With HISS, we obtain for the (010) surface plane of monoclinic O6PbSnSr2 in P21/c (5.9 Å thick) a valence band maximum below the vacuum level of 6.70 eV. With r2SCAN, we obtain for Cl on the O site in triclinic B2La5N4O2 in P-1 (substituted fraction x = 1/4) (remark: doubtful) a substitution energy of 3.03 eV. Calculations on the (110) surface plane of cubic Ge2RuW in Fm-3m (4.3 Å thick) with PBEsol yield a workfunction of 4.74 eV. Calculations on a neutral Ni vacancy (15-fold site) in Ni2B in Pnma (24-atom cell) with LDA yield a DOS within ~0.4 eV of E_F of 0.554 states/eV per atom. Calculations on orthorhombic Cd4GeSe8Si in Amm2 with PBEsol yield an average volume per atom of 27.5 Å³ per atom. With HSE06, we obtain for Ge substituting for Ti in tetragonal SrTiO3 in I4/mcm (1 in 8) a calculated largest energy gap near the Fermi level of 3.434 eV and a calculated E_gap (HOMO-LUMO) of 3.434 eV. Experiment gives undoped SrTiO3 (I4/mcm) a band gap of 3.2 eV (single crystal, 4.2 K, spectroscopic ellipsometry). With r2SCAN, we obtain for the (11-20) surface plane of rhombohedral MgO3Pt in R3c (10.3 Å thick) a CBM depth below vacuum of 6.01 eV. With PBEsol, we obtain for the (11-20) surface plane of rhombohedral Ni2PtSi3 in R3m (7.4 Å thick) a DOS within ~0.2 eV of E_F of 0.398 states/eV per atom. Calculations on W on the Ta site in rhombohedral CSb2Ta2 in R-3m (substituted fraction x = 1/14) with rVV10 yield a DOS within ~0.4 eV of E_F of 0.467 states/eV per atom. With HSE06, we obtain for orthorhombic Co6NbNi6TaW2 in Imm2 (remark: doubtful: it includes the strain energy of another functional's geometry) a formation energy referenced to the Amm2 phases of TaWCo3Ni3 and NbWCo3Ni3 of -0.010 meV per atom. With rVV10, we obtain for trigonal Ag2Br6Rh in P-31m a calculated band gap E_g of 0.00 eV. With HSE06, we obtain for In substituting for Zn (site 1 of 3) in HgZn2O3 in Fdd2 (1 in 8) a calculated largest energy gap near the Fermi level of 0.391 eV and a calculated E_gap (HOMO-LUMO) of 0.000 eV. Calculations on monoclinic HfS2Se4Zr2 in Cm with HSE12s yield a calculated band gap E_g of 1.22 eV. With HSEsol, we obtain for a (100)-cut slab of ordered Hg0.5Zn0.5Se (~11 Å thick ({10-10} of the parent hexagonal lattice), outermost Se replaced by Te) a calculated minimum vertical band gap of 1.169 eV. With HSE06, we obtain for neutral Ga on the In site (site 1 of 2) in rhombohedral Al3GaIn4Sb8 in R3m (32-atom host supercell) a calculated largest energy gap near the Fermi level of 0.701 eV and a calculated E_gap (HOMO-LUMO) of 0.701 eV. With TM, we obtain for the (010) surface plane of orthorhombic AlHf2Nb in Cmcm (14.8 Å thick) (remark: doubtful: it includes the strain energy of another functional's geometry) a γ_surf of 2.44 J/m².